DFT results

Q: What does MACE-MPA-0 (machine-learned potential) give for a neutral tellurium vacancy (V_Te) in NaCl-type calcium monotelluride (32-atom cell, Te-rich)?
A: The E_f is 3.84 eV.

Q: What does DFT-PBEsol give for hexagonal Ag3Cd(0001) [P6_3/mmc, #194] (9.5 Å film)?
A: The calculated Eg is 0.00 eV.

Q: What does DFT (LDA) give for rocksalt strontium monoselenide [Fm-3m, #225]?
A: The cell volume per atom is 28.8 Å³/atom.
In experiments on SrSe (Fm-3m), the volume is 30.23 Å³/atom (diffraction).

Q: What does DFT-r2SCAN give for the (11-20) surface of AlIr [R-3m] (7.0 Å film) (remark: doubtful)?
A: The D(E) averaged from about 0.2 eV below to about 0.2 eV above EF is 0.612 states/eV per atom.

Q: What does DFT-HSE06 give for a neutral I vacancy in Tl3Cl2I [P-6m2] (24-atom cell) (remark: doubtful)?
A: The cell spin magnetic moment is 0.500 μB and the highest spin moment of any atom is 0.017 μB.

Task: estimate the MACE-MPA-0+D3(BJ) (machine-learned potential) result for the (11-20) surface of Al2PSb [P3m1] (10.2 Å film).
Answer: E_surf 0.67 J m⁻²

Task: estimate the PET-OMAD-S (machine-learned potential) result for a neutral zinc vacancy (V_Zn) in C15 HfZn2 [Fd-3m, #227] (24-atom cell, Zn-rich).
Answer: E_f 1.90 eV

Q: What does RPBE give for a neutral Al-on-Sb antisite (next to 3 Al and 1 Ga) in Ga2Al3As3Sb2 [P1] (30-atom cell, from the pure elements) (remark: doubtful: it includes the strain energy of another functional's geometry)?
A: The E_f is 2.14 eV.

Q: What does WC give for manganese on the copper site (Mn_Cu) in chalcopyrite copper gallium selenide (under -1.6% of biaxial strain in the (001) plane, 1 in 8) (remark: doubtful: the moment doesn't fit the electron count, so bands are partly filled on this k-mesh)?
A: The calculated E_LUMO − E_HOMO is 0.000 eV.

Task: estimate the DFT-PBE result for HfTiH4 [R-3m].
Answer: cell volume per atom 8.1 Å³/atom

Q: What does HSE06@PBE give for the (11-20) surface of Li2TaNbO6 [R-3] (10.4 Å film) (remark: doubtful: the cells may differ in a second way, such as a distortion that only some of them made, so their differences needn't come from the stated change)?
A: The IP is 8.03 eV.

Task: estimate the MEAM (force field) result for fcc aluminium(001) (6.1 Å film).
Answer: E_surf 0.85 J m⁻²
As measured, Al (Fm-3m) has a mean surface energy of 0.98 J/m².

Task: estimate the DFT-PBEsol result for KBiPb [Imma] (remark: doubtful: the k-mesh, or the interpolation on it, may be too coarse).
Answer: formation energy -0.29 eV/atom

Task: estimate the DFT-r2SCAN result for tetragonal Pb2Pd [I4/mcm, #140].
Answer: cell volume per atom 23.7 Å³/atom
In the lab, it shows a volume of 22.95 Å³/atom (diffraction).

Task: estimate the DFT-PBEsol result for rhombohedral ordered In0.5Ga0.5Te(11-20) [R-3m, #166] (6.4 Å film).
Answer: electron work function 4.37 eV

Q: What does rigid-ion Morse (force field) give for SnGeSi2O8 [Pmmm]?
A: The cell volume per atom is 9.5 Å³/atom.